{"formula": "PbMo6Se6S2", "sg": "P1", "xc": "a Pourbaix diagram (r²SCAN, with tabulated energies of ions and oxides)", "dissolved plus gaseous atom fraction on an O- and H-free basis (pH = 0, E = 0 V) [%]": 20, "Pilling–Bedworth ratio for the O-containing solids formed at pH 0 and 0 V": 0.0, "ΔG_pbx (pH 0, 0 V) [eV/atom]": 0.26}